DFT results

| formula | symmetry | system | functional | remark | result | expt. |
|---|---|---|---|---|---|---|
| Ti3Cr3S (010) | No. 8 | t_film = 3.8 Å | DFT (PBE) | doubtful | work function 3.07 eV | - |
| Al3PAs2 | No. 44 | V_Al^× (next to 2 As and 2 P), 30-atom supercell | r2SCAN meta-GGA | doubtful: the moment doesn't fit the electron count, so bands are partly filled on this k-mesh | total spin magnetic moment of the cell 1.368 μ_B; largest single-site spin moment (m_max) 0.308 μ_B | - |
| Z-phase NbCrN (100) | - | t_film = 4.5 Å | CHGNet 0.3.0 (machine-learned potential) | - | γ_surf 1.73 J/m2 | - |
| MnP-type palladium monosilicide (001) | - | t_film = 12.2 Å | DFT (PBE) | - | work function 4.57 eV | - |
| Rb2ClI | No. 123 | - | DFT (PBE) | - | computed largest eigenvalue gap in the neighborhood of the Fermi level 3.488 eV; computed E_LUMO − E_HOMO 3.488 eV | - |
| Al3InN4 | No. 221 | Al_In^×, 32-atom supercell | DFT (PBEsol) | - | average outward displacement of the defect's nearest neighbors -0.113 Å; maximum change in position of a host atom 0.113 Å | - |
| diamond cubic Si | Fd-3m | (111) surface, 15.8 Å film, hydrogen-capped | DFT (PBE) | - | computed energy gap 0.92 eV | bulk Si (cubic, Fd-3m): band gap = 1.12 eV (298 K) |
| Cd2SSe (11-20) | No. 160 | t_film = 6.3 Å | DFT (PBEsol) | - | γ_surf 0.41 J/m2 | - |
| orthorhombic palladium disulfide | - | free-standing 2D crystal, layer number N = 1 | DFT-LDA | - | computed energy gap 1.24 eV | bulk PdS2 (Pbca): band gap = 0.7 eV |
| beta-gallium oxide | - | N_O (site 3 of 3), 1/18 substitution | DFT (PBE) | doubtful: it includes the strain energy of another functional's geometry | substitution energy 4.12 eV | - |
| GaAlS3 | No. 12 | - | PET-MAD-S 1.6 (machine-learned potential) | - | bulk modulus B 79 GPa | - |
| Ge2SbAuTe5 | No. 156 | - | DFT (PBE) | without LO-TO splitting | highest phonon wavenumber at q = 0 (without LO–TO splitting) 157 cm^-1 | - |
| NbMoN2 (11-20) | No. 156 | t_film = 4.4 Å | r2SCAN meta-GGA | - | electronic density of states near the Fermi level (within about 0.2 eV) 0.528 states/eV per atom | - |
| Bi5SbSeTe5 | P3m1 | neutral Bi vacancy (site 1 of 5), 36-atom cell, from the pure elements | PBE+D3 | doubtful: it includes the strain energy of another functional's geometry | ΔEf 1.50 eV | - |
| TaSi4C5 | No. 156 | - | DFT (PBEsol) | doubtful: the average over energy may be far from the value at the Fermi level itself, and can even change the other way | electronic density of states near the Fermi level (within about 0.4 eV) 0.186 states/eV per atom | - |
| δ-titanium hydride | No. 225 | F_H, 1/16 substitution | optB88-vdW | - | electronic density of states near the Fermi level (within about 0.4 eV) 0.544 states/eV per atom | - |
| Cu2Al3 | No. 139 | - | PET-MAD-S 1.6 (machine-learned potential) | - | cell volume per atom 13.7 Å3/atom | - |
| C40 vanadium disilicide (0001) | No. 181 | t_film = 10.6 Å | r2SCAN meta-GGA | doubtful: it includes the strain energy of another functional's geometry | γ_surf 2.11 J/m2 | - |
| In5PAs3Sb | No. 160 | - | PBE+D3(BJ) | doubtful: it includes the strain energy of another functional's geometry | E_form -0.11 eV/atom | - |
| C | Fd-3m | neutral C vacancy, 54-atom cell, from the pure elements | DFT-LDA | doubtful: it includes the strain energy of another functional's geometry | ΔEf 6.37 eV | C (graphite, P63/mmc): vacancy formation energy = 7 eV |
| K2PtCl6-type Rb2WCl6 (111) | - | t_film = 17.0 Å | DFT (PBE) | doubtful: it includes the strain energy of another functional's geometry | γ_surf 0.05 J/m2 | - |
| NH4CdCl3-type rubidium lead iodide (010) | - | t_film = 4.7 Å | PET-OMat-S (machine-learned potential) | - | γ_surf 0.08 J/m2 | - |
| Pb3SnI8 | No. 10 | - | PBE+D3(BJ) | - | bulk modulus B 13 GPa | - |
| ScGaAl2O6 | No. 146 | - | DFT-LDA | - | computed largest eigenvalue gap in the neighborhood of the Fermi level 4.666 eV; computed E_LUMO − E_HOMO 4.666 eV | - |
| NaBiO2 | C2/c | - | PBE+D3 | doubtful: it includes the strain energy of another functional's geometry | E_form -1.42 eV/atom | - |
| MgCdSSe (11-20) | No. 156 | t_film = 16.7 Å | HSE06@PBE | - | computed minimum direct energy gap 2.968 eV | - |
| ReO3-type tungsten trioxide | - | V_W^×, 32-atom supercell | DFT (PBE) | - | average outward displacement of the defect's nearest neighbors 0.027 Å; maximum change in position of a host atom 0.027 Å | - |
| Sc2Ni2Sn (100) | No. 127 | t_film = 3.5 Å | DFT-LDA | - | average nearest-neighbor distance ⟨dNN⟩ 2.443 Å; slab thickness between the outermost nuclei 2.174 Å; shortest interatomic distance 2.412 Å | - |
| zinc-blende GaSb | F-43m | - | rSCAN | doubtful: it includes the strain energy of another functional's geometry | E_form -0.24 eV/atom | formation enthalpy = -44 kJ/mol, or -0.228 eV/atom (zincblende, 298 K) |
| WMoS2Se2 | No. 6 | P_S (site 2 of 4), dopant: P, 12.5% | r2SCAN+D3(BJ) | - | cell parameter a 5.619 Å; lattice constant b 3.246 Å; lattice constant c 12.59 Å; average nearest-neighbor distance at the 3-coordinate dopant site 2.389 Å; lattice volume change on a per-atom basis -0.512 % | - |
| Zn2CdO3 (100) | No. 36 | t_film = 10.2 Å | DFT (PBE) | - | electron affinity (EA) 5.36 eV | - |
| Li2O | Fm-3m | (111) surface, 13.2 Å film | DFT (PBEsol) | - | ionisation energy 3.97 eV | - |